Compound, Space group, Case, experimental value, Method, Remark, Result
rhombohedral CuAsC₂O₆, "R3̄, No. 148", -, -, SevenNet-0 (machine-learned potential), -, c11 142.2 GPa; c12 116.8 GPa; c13 63.18 GPa; c33 100.2 GPa; c44 -15.28 GPa
Ti2RuCu, P4/mmm, -, -, MACE-MPA-0 (machine-learned potential), -, min. optical phonon freq. at Γ (imag. as negative) 125.5 cm⁻¹
FeCoNi2, Pmm2, "+2.4% biaxial strain in the (010) plane, other dimensions held", -, WC, -, net spin moment 1.42 μ_B/atom
trigonal Ga₂AlSb₃, "P3m1, No. 156", -, -, DFT (LDA), -, c33 112.6 GPa; c44 29.92 GPa; ν_H 0.250; Vickers hardness (empirical model) 5.090 GPa; longitudinal wave velocity of the polycrystalline aggregate 4.388 km/s; v_t (polycrystal) 2.532 km/s
cubic Au₃Li, "Pm3̄m, No. 221", -, -, RPBE, -, longitudinal wave velocity of the polycrystalline aggregate 2.873 km/s; v_t (polycrystal) 1.245 km/s; elastic Debye temperature θ_D 161.4 K
trigonal TiAsCl, "P3m1, No. 156", -, -, PBE+D3(BJ), without LO-TO splitting, top zone-centre optical mode 321 cm⁻¹
AlNbO4, Pmn21, -, -, DFT-PBEsol, doubtful, harmonic mean of the directional hole effective masses 1.135 mₑ
monoclinic HfO₂, -, -, volume 11.53 Å³/atom (diffraction), DFT-PBE, -, volume 11.8 A^3/atom
tetragonal SrBaPCl, "P4/mmm, No. 123", -, -, DFT-PBEsol, -, B_0 40 GPa
L12 Co₃Nb, -, -, -, SevenNet-0 (machine-learned potential), -, min. optical phonon freq. at Γ (imag. as negative) 119.0 cm⁻¹
hexagonal Ag₃Cl₂Br, "P6̄m2, No. 187", -, -, DFT-PBE, -, average electron effective mass 0.24 mₑ
cubic ZrRu₂SrO₆, "Fm3̄m, No. 225", -, -, SevenNet-0 (machine-learned potential), -, heat of formation -1.44 eV atom⁻¹
hexagonal Cr₃SnNa₂O₈, "P6₃mc, No. 186", -, -, PBE+U, -, heat of formation -2.10 eV atom⁻¹
hexagonal Ni₃Rh₃LuP₄, "P6̄m2, No. 187", -, -, DFT-PBE, -, largest local magnetic moment (spin contribution) 0.000 μ_B
hexagonal TiSiC₂, "P6₃mc, No. 186", +3% (0001) biaxial strain, -, DFT-PBE, -, volume 12.4 A^3/atom
monoclinic CuP₂, "P2₁/c, No. 14", "(010) in-plane biaxial strain of +1%, no out-of-plane cell relaxation", -, DFT-PBE, doubtful, average in-plane stress (tensile positive) 2.003 GPa
D023 Al₃Zr, -, at a pressure of 4 GPa, "Al3Zr (DO23, I4/mmm) at ambient pressure: melting point 1582 °C", DFT-r2SCAN, -, DOS within ~0.2 eV of E_F 0.246 states/eV per atom; melting point 2121 K
rhombohedral Mn₂S₃, "R3̄c, No. 167", -, -, DFT-PBE, not the ground state, mass per unit volume 4.561 g/cm³; average distance from each atom to its closest neighbor 2.278 angstrom; lattice parameter along the a axis 5.718 angstrom; c-axis length 15.90 angstrom; mean Mn-site bond distance (CN = 6) 2.311 angstrom
VSn2S6, P-3m1, +1% biaxial strain in the (0001) plane, -, PBE+D3(BJ), -, DOS within ~0.2 eV of E_F 0.340 states/eV per atom; spin polarization P close to the Fermi level 84.51 %; largest local magnetic moment (spin contribution) 1.135 μ_B; strain energy E_s 1.945 meV per atom; average in-plane stress (tensile positive) 1.327 GPa
trigonal Zn₂MgO₃, "P3m1, No. 156", ordered P3m1 structure with 17% unlike-atom pairs, -, LAK, doubtful: it includes the strain energy of another functional's geometry, heat of formation -2.18 eV atom⁻¹
trigonal MgGeNP, "P3m1, No. 156", -, -, DFT-PBEsol, -, min. optical phonon freq. at Γ (imag. as negative) 136.2 cm⁻¹; ⟨ε_∞⟩ 8.049; direction-averaged n(0) 2.837
tetragonal GaBSb₂, "P4̄m2, No. 115", at a pressure of 4 GPa, -, PBE0, "doubtful: the step to a band edge, which was taken from another method's bands, may not hold here", calculated energy gap 0.74 eV
Ta3Nb2P5, Cm, -, -, DFT (LDA), -, calculated energy gap 0.00 eV
monoclinic NiZrGe₂Si₂, "C2, No. 5", at the lattice parameters of TiNiGe₂Si₂, -, DFT-PBE, -, DOS within ~0.2 eV of E_F 0.478 states/eV per atom
tetragonal Re₃P, "I4̄2m, No. 121", -, -, LAK, doubtful: it includes the strain energy of another functional's geometry, heat of formation -0.04 eV atom⁻¹
orthorhombic SnZrO₄, "Cmmm, No. 65", -, -, DFT-HSE06, -, calculated energy gap 3.58 eV
alpha-NaOH, Cmcm, -, -, DFT-PBE, -, "calculated direct gap E_g,dir 2.830 eV"
orthorhombic Mo₂WTaSi₈, "Pmmm, No. 47", "(100) in-plane biaxial strain of +1.5%, no out-of-plane cell relaxation", -, DFT-r2SCAN, -, DOS within ~0.4 eV of E_F 0.205 states/eV per atom; strain energy E_s 9.674 meV per atom; average in-plane stress (tensile positive) 7.427 GPa
cubic NbTiLaCsO₆, "F4̄3m, No. 216", -, -, SevenNet-0 (machine-learned potential), without LO-TO splitting, top zone-centre optical mode 674 cm⁻¹
trigonal SnHf₃Se₈, "P3̄m1, No. 164", +1.6% (0001) biaxial strain, -, r2SCAN+D3(BJ)-ATM, -, calculated energy gap 0.00 eV
cubic PbVCs₂Br₆, "Fm3̄m, No. 225", -, -, PET-OMat-S (machine-learned potential), -, heat of formation -1.39 eV atom⁻¹
rhombohedral SnMg₂SiO₆, "R3, No. 146", +3% (0001) biaxial strain, -, PBEsol+D3(BJ), -, volume 10.2 A^3/atom